Simulation summary

compound  space group  system  functional  remark  volume [Å3/atom]  lab value
CaTiMnP2  I-4m2  -  DFT (r2SCAN)  doubtful: it relaxed to a cell whose proportions differ from the given one's by over 8%  18.4  -
Rh7Ge  #25  -  DFT (r2SCAN)  -  13.8  -
chalcopyrite silver indium sulfide  -  -  DFT (PBEsol)  -  23.8  volume = 24.16 Å³/atom (diffraction)
Sn3MoS4Se4  #6  -  r2SCAN+rVV10  -  24.2  -
GeH3BCl5NSi  P21/m  at 3 GPa  r2SCAN+D3(BJ)  -  16.6  -
Sc4SiTe3  #221  -  MACE-MPA-0 (machine-learned potential)  -  24.3  -
CoIr3  #139  -1% uniaxial strain along [001]  DFT (LDA)  doubtful  12.8  -
C14 Laves phase Cr2Ti  -  -2% biaxial strain in the (0001) plane  DFT (PBEsol)  -  12.7  unstrained Cr2Ti (P63/mmc): volume = 14.05 Å³/atom (diffraction)
Bi2YbO4I  #123  -  optPBE-vdW  -  19.3  volume = 17.92 Å³/atom (diffraction)
indium bismuthide (InBi)  #129  -  MS0  -  29.9  volume = 29.88 Å³/atom (diffraction)
CuAg2SbSe4  #25  -  PET-OMAD-S (machine-learned potential)  -  25.1  -
HgPt2Sc  #123  -  r2SCAN-L  -  17.7  -
PtCo8  #139  -0.5% uniaxial strain along [110]  MEAM (force field)  -  11.7  -
In2B3N5  #119  at 4 GPa  DFT (PBEsol)  -  8.8  -
ZnGaAlS4  I-4  -  DFT (r2SCAN)  -  20.9  -
Ga4Se3S  P63mc  -  rev-vdW-DF2  -  24.2  -
Sn2MoZrS8  #12  -  DFT (r2SCAN)  -  23.3  -
HfNbInC  P-3m1  -  MACE-MPA-0 (machine-learned potential)  -  17.0  -
SnSi3Te8  C2  -  MACE-MPA-0 (machine-learned potential)  -  36.1  -
body-centered cubic silver  -  at 7.5 GPa  hybrid DFT (HSE06)  -  16.7  Ag (Fm-3m) at ambient pressure: volume = 17.06 Å³/atom (diffraction)
YLaRb2Te4  #10  -  MS1  -  40.2  -
InZn3Y4  #166  +1% biaxial strain in the (11-20) plane  DFT (r2SCAN)  -  24.0  -
Al12MoNb2  #8  +0.5% uniaxial strain along [010]  PET-OMat-S (machine-learned potential)  -  16.8  -
Cd3Mg3S4Se2  #156  +1.5% biaxial strain in the (0001) plane  hybrid DFT (HSE06)  -  25.7  -
AgCaAsS4  #5  -  DFT (PBEsol)  -  25.2  -
Li3TaO4  Pmn21  -  DFT (r2SCAN)  -  11.1  Li3TaO4 (C2/c): volume = 9.39 Å³/atom (diffraction)
LiO2  Pa-3  -  DFT (LDA)  -  8.5  LiO2 (Fm-3m): volume = 8.59 Å³/atom (diffraction)
Ni3PtBa2  #166  +2% uniaxial strain along [0001]  DFT (PBEsol)  -  18.1  -
SrBi2O4  C2/m  at 1 GPa  rev-vdW-DF2  -  17.6  -
LaY2B6  R-3m  +3% biaxial strain in the (0001) plane  DFT (r2SCAN)  -  13.4  -
PtCu5TaTi  #25  -3.6% biaxial strain in the (001) plane  PET-MAD-S 1.6 (machine-learned potential)  -  13.1  -
ZnAgZr6  #200  -  DFT (PBEsol)  -  20.1  -